Calculated properties

We ran r2SCAN meta-GGA on B2 RuAl (Pm-3m, No. 221) (sheared by +3% between the [001] and [110] axes) and found that its lowest ω_opt(Γ) (< 0 if imaginary) is 303.6 cm^-1.
We ran HISS on rhombohedral KYSSe (R3m, No. 160) and found that its calculated energy band gap is 3.37 eV.
When NaLuS2 (R-3m) is calculated with HSE06 hybrid DFT, the calculated minimum direct band gap is 4.306 eV.
When tetragonal Ti3Al (I4/mmm, No. 139) is calculated with PET-OMAD-S (machine-learned potential), the bulk elastic modulus is 106 GPa. When Ti3Al (P63/mmc) is measured, the bulk modulus is 113 GPa.
When rhombohedral In2Ga3N4Sb (R3m, No. 160) is calculated with DFT-LDA, the atomic volume is 15.8 Å3/atom.
We ran r2SCAN meta-GGA on orthorhombic perovskite BiInO3 (Pna21, No. 33) and found that its static dielectric constant is 44.2. As measured, BiInO3 (Pnma) has a static permittivity of 45 (film, impedance analyser).
We ran PET-OMAD-S (machine-learned potential) on tetragonal Cu4As (I4/m, No. 87) (uniaxially strained by +1.2% along [110]) (remark: without LO-TO splitting) and found that its highest phonon wavenumber at q = 0 (without LO–TO splitting) is 197 cm^-1.
We ran MACE-MPA-0 (machine-learned potential) on orthorhombic TaVGe (Imma, No. 74) and found that its polycrystalline shear modulus in the Voigt-Reuss-Hill approximation is 78.68 GPa, its Hill Young's modulus E_H is 208.3 GPa, its ν_VRH is 0.324, its longitudinal sound speed in the polycrystalline material is 5.243 km s⁻¹, its shear sound speed (polycrystalline) is 2.676 km s⁻¹ and its Debye temperature from elastic constants is 359.2 K.
We ran MACE-MPA-0 (machine-learned potential) on Cs4Cu4Te3Se (Cm) and found that its max. Γ phonon freq. (computed cell) is 286.7 cm^-1 and its mixing enthalpy with respect to Cmcm CsCuSe and Cmcm CsCuTe is 6.565 meV per atom.
We ran GGA-PBEsol on tetragonal MgSe (P42/mnm, No. 136) ((100) plane strained biaxially by +1.6%) and found that its atomic volume is 26.9 Å3/atom.
We ran HSE06 hybrid DFT on Ir2PtAl4 (R-3m) and found that its atomic volume is 14.8 Å3/atom.
We ran r2SCAN+rVV10 on orthorhombic Ca3Fe2O5 (Immm, No. 71) and found that its calculated energy band gap is 0.00 eV.
When tetragonal YNi2Ga2C (P4/mmm, No. 123) is calculated with GGA-PBEsol, the DOS within ~0.2 eV of E_F is 0.436 states/eV per atom, the polycrystalline shear modulus in the Voigt-Reuss-Hill approximation is 79.36 GPa, the Hill Young's modulus E_H is 203.2 GPa, the stiffness matrix element C11 is 271.0 GPa, the stiffness matrix element C12 is 109.9 GPa and the stiffness matrix element C13 is 94.91 GPa.
When trigonal AlPGeS (P3m1, No. 156) is calculated with r2SCAN+rVV10, the m_h* (harmonic average over directions) is 0.453 m0.
When cubic K2BiIO6 (Fm-3m, No. 225) is calculated with GGA-PBEsol, the bulk elastic modulus is 115 GPa.
When NiCuTe (F-43m) is calculated with HSE06 hybrid DFT (remark: without LO-TO splitting), the highest phonon wavenumber at q = 0 (without LO–TO splitting) is 217 cm^-1.